TiCo7 (space group Fm-3m) (-2.25% biaxial strain in the (001) plane) was studied in SevenNet-0 (machine-learned potential), where its V/N equals 11 Å^3/atom.
Within HSE06, orthorhombic IrCuS₄ (space group Cmmm, no. 65) (remark: doubtful: it relaxed to a cell whose proportions differ from the given one's by over 8%) is found to have a DOS near E_F (about ±0.2 eV) of 0.597 states/eV per atom.
Within WC, Ti5Ir3 (space group Im-3m) is found to have a V/N of 15 Å^3/atom.
In the lab, unstrained Al (phase not stated) shows a band gap of 0 eV (a metal, no gap). hcp Al (space group P63/mmc) (+5.4% shear strain between [0001] and [11-20]) was studied in WC, where its computed band gap equals 0.0 eV.
Within r²SCAN, monoclinic Y₃CoC₄ (space group C2/m, no. 12) (cell parameters taken from Ca₃CoC₄) is found to have an incompressibility of 78 GPa.
When V3B4 (Immm) at ambient pressure is measured, the volume is 8.52 Å³/atom (diffraction). Within PBEsol, V3B4 (space group Immm) (at 6 GPa) is found to have a V/N of 8 Å^3/atom.
In experiments on USbAs (P4/nmm), the volume is 24.32 Å³/atom (diffraction). USbAs (space group P4/nmm) was studied in PET-OMat-S (machine-learned potential), where its V/N equals 24 Å^3/atom.
hexagonal TiPdGe (space group P-62m, no. 189) (+2% [1-100] uniaxial strain) was studied in MS-B86bl, where its DOS near E_F (about ±0.2 eV) equals 0.436 states/eV per atom.